Calculations on scandium oxyiodide (ScOI) (space group Pmmn) with GLLB-SC yield an electron effective mass m* of 1.64 mₑ.
With r²SCAN, we obtain for zinc hexafluorotitanate (ZnTiF<sub>6</sub>) (space group Fm-3m) an E<sub>form</sub> of -3.3 eV/atom.
Calculations on iron cobalt palladium boride (Fe<sub>4</sub>Co<sub>3</sub>PdB<sub>4</sub>) (space group Amm2) with PET-OMat-S (machine-learned potential) yield a V/N of 9 Å³ per atom.
Calculations on platinum palladium silicide (PtPdSi) (space group Pnma) with GGA-PBEsol yield a V/N of 14 Å³ per atom.
Calculations on Ba<sub>3</sub>OSi (space group Pm-3m) with GGA-PBEsol yield an E<sub>form</sub> of -1.3 eV/atom.
With SevenNet-0 (machine-learned potential), we obtain for Pb<sub>3</sub>Se<sub>5</sub>TeZn<sub>3</sub> (space group P3m1) a V/N of 32 Å³ per atom.
With r2SCAN+SOC, we obtain for the Ir-Cu-Ag compound IrCu<sub>4</sub>Ag (space group P3m1) (ε_[11-20] = +2%, uniaxial) (remark: doubtful: the average over energy may be far from the value at the Fermi level itself, and can even change the other way) an electronic DOS in a window of about ±0.2 eV centered on the Fermi energy of 0.466 states/eV per atom.
With vdW-DF2, we obtain for Tl2NbO3F (space group I4mm) (remark: doubtful) an electron effective mass m* of 0.49 mₑ.
With HSE06, we obtain for Al<sub>3</sub>InN<sub>2</sub>P<sub>2</sub> (space group Cmm2) an electronic DOS in a window of about ±0.2 eV centered on the Fermi energy of 0.044 states/eV per atom.
With HSE06, we obtain for TaCu2 (space group I4/mmm) an incompressibility of 157 GPa.
Calculations on magnesium zinc tin oxide (MgZnSnO<sub>4</sub>) (space group Cm) with AM05 yield a calculated smallest direct gap of 1.931 eV.
Calculations on GeHgSe (space group Pmn2<sub>1</sub>) with r²SCAN (remark: doubtful: it relaxed to a cell whose proportions differ from the given one's by over 8%) yield a calculated smallest direct gap of 1.137 eV.
With GGA-PBEsol, we obtain for sodium tin arsenide (NaSnAs) (space group P6<sub>3</sub>mc) an E<sub>form</sub> of -0.3 eV/atom.
With OFR2, we obtain for FeNi2Se4 (space group C2/m) (spins up-up-down) (remark: doubtful: it includes the strain energy of another functional's geometry) an energy difference E − E(ferromagnetic start) of -2.094 meV per Fe atom.
Calculations on SrGa2As2 (space group P63/mmc) (on the lattice of SrGa2P2) with r²SCAN yield a calculated band gap E<sub>g</sub> of 0.3 eV.
Calculations on rhombohedral samarium oxyfluoride with GGA-PBEsol yield a net magnetization of 1.7 μ_B/atom.
With GGA-PBEsol, we obtain for Ba4ZnAg2Al (space group Pmm2) (Pmm2 order with 0% unlike pairs) an electronic DOS in a window of about ±0.4 eV centered on the Fermi energy of 0.853 states/eV per atom and a total energy with respect to the Pmm2 configuration with 50% unlike-atom pairs of 1.509 meV/atom.
Calculations on Be3Hg2Zn3S8 (space group P3m1) with GGA-PBEsol yield an E<sub>form</sub> of -0.7 eV/atom.
With GGA-PBEsol, we obtain for NbP (space group Pnma) an E<sub>form</sub> of -0.8 eV/atom.
Calculations on the Ni-Au-Sn compound Ni<sub>3</sub>AuSn<sub>2</sub> (space group P6<sub>3</sub>/mmc) (ε<sub>biax</sub> = +1.5% in the (0001) plane, all other strains zero) with vdW-DF2 yield an electronic DOS in a window of about ±0.4 eV centered on the Fermi energy of 0.561 states/eV per atom.
Calculations on carbon dioxide (CO<sub>2</sub>) (space group P4<sub>2</sub>/mnm) with optPBE-vdW yield a V/N of 15 Å³ per atom. When CO2 (Pa-3) is measured, the volume is 14.82 Å³/atom (150 K, diffraction).
Calculations on ordered Na<sub>0.8</sub>K<sub>0.2</sub>I (space group R-3m) (constrained to the Na<sub>4</sub>AgI<sub>5</sub> lattice) with mBJ yield a directionally averaged hole effective mass (harmonic mean) of 1.440 mₑ.
Calculations on cobalt lithium silicide (Co<sub>2</sub>LiSi) (space group Fm-3m) with HSE06 yield a calculated band gap E<sub>g</sub> of 0.0 eV.
Calculations on CuAlO2 (space group Pna21) with MACE-MPA-0 (machine-learned potential) yield a lowest q = 0 optical phonon frequency ν<sub>opt</sub> (minus sign if imaginary) of 36.15 cm^-1.